orthoferrosilite (FeSiO3): calculated and measured properties

Poisson's ratio: calculated: HSE06 0.226; PBE+U 0.228; r2SCAN 0.25; r2SCANh 0.251; RPBE 0.323; r2SCAN0 0.251; revPBE 0.332; PBE0 0.227; r2SCAN+rVV10 0.273; r2SCAN+U 0.256; HSEsol 0.247; r2SCAN+D4 0.263 | experiment: 0.28 (295 K, Voigt-Reuss-Hill average of measured elastic constants)
Bulk modulus: calculated: r2SCAN+D4, Reuss's bound, as under hydrostatic pressure 92.1 GPa; PBE0 76 GPa; PBE+U 66.7 GPa; r2SCAN+rVV10 102 GPa; PBE0, Reuss's bound, as under hydrostatic pressure 73.5 GPa; HSE06 75.3 GPa; revPBE, Reuss's bound, as under hydrostatic pressure 81.8 GPa; r2SCAN0, Reuss's bound, as under hydrostatic pressure 94.5 GPa; r2SCAN+U, Reuss's bound at 300 K 80.7 GPa; r2SCAN+rVV10, Reuss's bound, as under hydrostatic pressure 97.6 GPa; HSEsol, Reuss's bound, as under hydrostatic pressure 86.5 GPa; r2SCAN+D4 96.2 GPa; r2SCAN 87.3 GPa; r2SCAN0 97.4 GPa | experiment: 101 GPa (ferrosilite, 298 K, adiabatic, Voigt-Reuss-Hill average); 100 GPa (orthoferrosilite)